crystal, symmetry, case, functional, remark, maximum zone-center phonon frequency (no LO-TO splitting) [cm⁻¹], observed
Rb2WCl6, Fm-3m, -, PET-OMat-S (machine-learned potential), without LO-TO splitting, 329, "highest zone-centre phonon = 348 cm⁻¹ (powder, Raman)"
hexagonal diamond Si, P63/mmc, -1.2% uniaxial strain along [1-100], PBEsol, without LO-TO splitting, 508, "unstrained Si (4-layer polytype, P63/mmc): highest zone-centre phonon = 516 cm⁻¹ (powder, Raman at room temperature)"
Ti2TaVSi4, Pmmm, -, PET-OMat-S (machine-learned potential), without LO-TO splitting, 409, -
InGa3N4, P-4m2, "under biaxial strain of +2.4% in the (001) plane, other dimensions fixed", GFN1-xTB (tight binding), without LO-TO splitting, 461, -
HfZr3Si4, Pm, -, SevenNet-0 (machine-learned potential), without LO-TO splitting, 345, -
BaSrHf2O6, Imm2, at 20 GPa, PBEsol, without LO-TO splitting, 905, -
Rb2SnO2, P2_12_12_1, "under biaxial strain of -1.5% in the (001) plane, other dimensions fixed", PET-OMat-S+D3(BJ) (machine-learned potential), without LO-TO splitting, 580, -
SnSi4Ge5, R3m, -, MACE-MPA-0 (machine-learned potential), without LO-TO splitting, 317, -
TaNbC2, R-3m, -, PBE, without LO-TO splitting, 659, -
MnTe, Fm-3m, -, PBEsol, not the ground state; without LO-TO splitting, 167, "MnTe (F-43m): highest zone-centre phonon = 190 cm⁻¹ (film, 17 K, Raman scattering)"
tetragonal BiOBr, P4/nmm, "+1.5% uniaxial strain along [100], other dimensions held", MACE-MPA-0+D3(BJ) (machine-learned potential), without LO-TO splitting, 465, -
BaPbF2Br2, R-3m, -, SevenNet-0 (machine-learned potential), without LO-TO splitting, 210, -
KLaZr2O6, Amm2, -, PBEsol, without LO-TO splitting, 746, -
ScGeGaTe4, I-4m2, -, PET-MAD-S 1.6 (machine-learned potential), without LO-TO splitting, 189, -
Sr2PdO3, Immm, -0.75% biaxial strain parallel to (100), MACE-MPA-0 (machine-learned potential), without LO-TO splitting, 550, -
Sn2TeS, P4/mmm, -, PBEsol, without LO-TO splitting, 111, -
zirconium diselenide, P-3m1, -, LDA, without LO-TO splitting, 256, -
WSSe, -, "sheet, -2% biaxial strain in its plane", PBE, without LO-TO splitting, 416, -
Y2Ag5Al, R-3m, -, PET-OMat-S (machine-learned potential), without LO-TO splitting, 176, -
TaPd3, Pm-3m, lattice parameters set to TaRh3 values, PET-OMat-S (machine-learned potential), without LO-TO splitting, 222, -
Zn2AsBr, R3m, -, PET-OMAD-S (machine-learned potential), without LO-TO splitting, 273, -
TlScS2, P6_3/mmc, -1% biaxial strain parallel to (0001), PBEsol, without LO-TO splitting, 369, -
PbSnO2, P4mm, -2% uniaxial strain parallel to [001], PBE+D3(BJ), without LO-TO splitting, 426, -
InGaP2, P3m1, +3% biaxial strain in the (0001) plane, PBE, without LO-TO splitting, 342, "unstrained InGaP2 (alloy, F-43m): highest zone-centre phonon = 372 cm⁻¹ (infrared transmission)"
rock-salt TaC, Fm-3m, +3% uniaxial strain along [001], PET-MAD-S 1.6 (machine-learned potential), without LO-TO splitting, 525, -
TiCuAl, I4mm, -, PET-OMat-S (machine-learned potential), without LO-TO splitting, 296, -
Pb2SeTe, R-3m, +1% biaxial strain parallel to (0001), PBEsol, without LO-TO splitting, 121, -
matlockite (PbFCl), P4/nmm, -1.5% biaxial strain parallel to (001), PBE, without LO-TO splitting, 281, -
Ba2AgAuBi2, P-6m2, "-3% strain along [0001], no Poisson relaxation", PET-OMat-S (machine-learned potential), without LO-TO splitting, 119, -
CdHgS2, R3m, +1% uniaxial strain parallel to [11-20], r2SCAN+D4, without LO-TO splitting, 294, -
3C-gallium(III) phosphide, -, -1% biaxial strain parallel to (001), GFN1-xTB (tight binding), without LO-TO splitting, 307, "unstrained GaP (zinc blende, F-43m): highest zone-centre phonon = 367 cm⁻¹ (Raman spectroscopy)"
SbGa3PAs3, Pm, -, GFN1-xTB (tight binding), without LO-TO splitting, 334, -